First-principles data

- ZrNi$_{3}$Ge$_{2}$Si$_{2}$ (Pm), neutral nickel on the zirconium site (Ni$_{Zr}$), 32-atom cell: MGGAC near-Fermi-level density of states (DOS, window half-width ≈ 0.4 eV) 0.466 states/eV per atom
- Sr3CaS4 (Cmmm): PET-OMat-S (machine-learned potential) ΔE$_{f}$ -2.14 eV atom⁻¹
- In$_{7}$As$_{5}$Sb$_{2}$ (Immm), neutral vacant arsenic site (Va$_{As}$) (site 1 of 3), 28-atom cell: r2SCAN meta-GGA average displacement of first-nearest-neighbor atoms away from the defect site 0.224 Å, largest atomic shift in the host crystal 0.265 Å
- MgGa$_{2}$Se$_{2}$Te$_{2}$ (P1), aluminum replacing magnesium (Al$_{Mg}$), 1 in 5: DFT (PBEsol) (remark: doubtful) substitutional energy 1.62 eV
- Hf$_{3}$SnO$_{8}$ (P2), vanadium replacing hafnium (site 1 of 3), 1 in 6: r2SCAN+D3(BJ) total spin magnetic moment of the cell 1 Bohr magnetons, maximum spin magnetic moment on a single atom 0.840 Bohr magnetons
- BaAu$_{3}$Si (I4mm), (100) surface, 9.3 Å film: r2SCAN+SOC (remark: doubtful: it includes the strain energy of another functional's geometry) surface energy γ 0.74 J/m²
- ZrNi$_{2}$Cu (I4/mmm), (100) surface, 5.7 Å film: r2SCAN+rVV10 calculated band-gap energy 0.00 eV
- Mg$_{4}$Co$_{3}$RhSi$_{2}$ (Amm2): r2SCAN meta-GGA average bond length from Rh to its 3 closest atoms 2.340 Å
- Y2PbTe4 (C2/m): BEEF-vdW calculated smallest direct gap 1.033 eV
- Zn$_{6}$S$_{2}$Te$_{3}$Se (P1): Stillinger-Weber (force field) Voigt–Reuss–Hill shear modulus 33.90 GPa, Young's modulus (Voigt–Reuss–Hill average) 89.90 GPa, maximum zone-centre vibrational frequency of the computational cell 426.0 1/cm, Zn$_{3}$SSe$_{2}$–Zn$_{3}$STe$_{2}$ mixing energy (Cc endmembers as reference) 8.905 meV atom⁻¹, ν$_{H}$ 0.326, longitudinal sound velocity v$_{l}$ (polycrystalline) 5.047 km/s
- KIrSe$_{2}$ (R$\bar{3}$m), (11$\bar{2}$0) surface, 5.8 Å film: DFT (PBEsol) surface energy γ 0.82 J/m²
- Au$_{2}$GaSb (I$\bar{4}$2d), (110) surface, 11.2 Å film: DFT-LDA calculated band-gap energy 0.00 eV
- A15 Nb3Al (Pm-3n): r2SCAN meta-GGA a-axis length 5.183 Å, crystal density 7.290 g/cm^3, average nearest-neighbor distance 2.668 Å, average bond length from Al to its 12 closest atoms 2.898 Å [experimental value: a = 5.184 Å (Cr3Si type), density = 7.3 g/cm³ (A15)]
- InAl6Sb7 (R3m): WC (remark: doubtful: it includes the strain energy of another functional's geometry) ΔE$_{f}$ -0.12 eV atom⁻¹
- MoNiSi (Pnma), (100) surface, 8.9 Å film: r2SCAN+SOC work function 4.83 eV
- GaAl$_{2}$N$_{3}$ (P31m), neutral vacant aluminum site (Va$_{Al}$) (site 2 of 2), 36-atom cell: r2SCAN meta-GGA average displacement of first-nearest-neighbor atoms away from the defect site 0.215 Å, largest atomic shift in the host crystal 0.223 Å
- ScZrRuCo (F$\bar{4}$3m): PET-OMat-S (machine-learned potential) longitudinal sound velocity v$_{l}$ (polycrystalline) 5.488 km/s, aggregate shear-wave velocity V$_{S}$ 2.855 km/s, Debye temperature from elastic constants 374.2 K
- NbW$_{2}$MoS$_{8}$ (Pm): r2SCAN+D3(BJ) near-Fermi-level density of states (DOS, window half-width ≈ 0.4 eV) 0.265 states/eV per atom
- Sc$_{3}$NiC$_{4}$ (Immm), (100) surface, 3.4 Å film: DFT (PBEsol) surface energy γ 2.03 J/m²
- RbLiTeCl$_{6}$ (P312): r2SCAN meta-GGA mean atomic volume 31.3 Å³/atom
- MnPd2Pt2Zn3 (Pmmm): r2SCAN meta-GGA ν$_{H}$ 0.329, longitudinal sound velocity v$_{l}$ (polycrystalline) 4.591 km/s, aggregate shear-wave velocity V$_{S}$ 2.317 km/s, Debye temperature from elastic constants 318.9 K
- ScVO4 (Cmcm), Ta substituting for V, 1 in 6: r2SCAN meta-GGA calculated widest band gap in the vicinity of the Fermi level 3.527 eV, calculated occupied-unoccupied gap 3.527 eV [experimental value: undoped ScVO4 (I41/amd): optical gap = 3.49 eV (77 K, lowest band of the luminescence excitation spectrum)]
- Ca$_{3}$Cu$_{3}$AsPSb (P$\bar{6}$2c): r2SCAN50 (remark: doubtful: it includes the strain energy of another functional's geometry) Ca$_{3}$Cu$_{3}$As$_{2}$Sb–Ca$_{3}$Cu$_{3}$P$_{2}$Sb mixing energy (P$\bar{6}$2m endmembers as reference) 1.256 meV atom⁻¹
- CdI2-type titanium ditelluride, tantalum replacing titanium (Ta$_{Ti}$), 1 in 9: HSE06+D3(BJ) substitutional energy 1.32 eV
- MgCrF$_{6}$ (P312), neutral native chromium interstitial (Cr$_{i}$), 24-atom cell: HSE12s calculated widest band gap in the vicinity of the Fermi level 5.635 eV, calculated occupied-unoccupied gap 5.635 eV, total spin magnetic moment of the cell 12 Bohr magnetons, maximum spin magnetic moment on a single atom 2.617 Bohr magnetons
- MgZrNb$_{2}$O$_{8}$ (C2), neutral magnesium on the niobium site (Mg$_{Nb}$) (site 1 of 2), 24-atom cell: DD-r2SCANH calculated occupied-unoccupied gap 0.392 eV, total spin magnetic moment of the cell 3 Bohr magnetons, maximum spin magnetic moment on a single atom 0.772 Bohr magnetons
- AgCu$_{2}$I$_{4}$ (P$\bar{4}$2m), cadmium replacing copper (Cd$_{Cu}$), 1 in 8: GFN1-xTB (tight binding) near-Fermi-level density of states (DOS, window half-width ≈ 0.4 eV) 1.262 states/eV per atom
- gallium tantalate (I4$_{1}$md), (100) surface, 9.8 Å film: r2SCAN+D3(BJ)-ATM IP 7.67 eV
- Cs$_{4}$CdZnPb$_{2}$ (C2/m), neutral vacant zinc site (Va$_{Zn}$), 32-atom cell, from the pure elements: r2SCAN+rVV10 formation enthalpy 0.78 eV
- Sc2ZnN (Cmcm): r2SCAN meta-GGA mean atomic volume 15.2 Å³/atom
- VSnO$_{2}$ (R$\bar{3}$m), (11$\bar{2}$0) surface, 4.6 Å film: r2SCAN meta-GGA surface energy γ 1.08 J/m²
- Ti$_{2}$Al (I4/mmm): DFT-LDA near-Fermi-level density of states (DOS, window half-width ≈ 0.4 eV) 0.922 states/eV per atom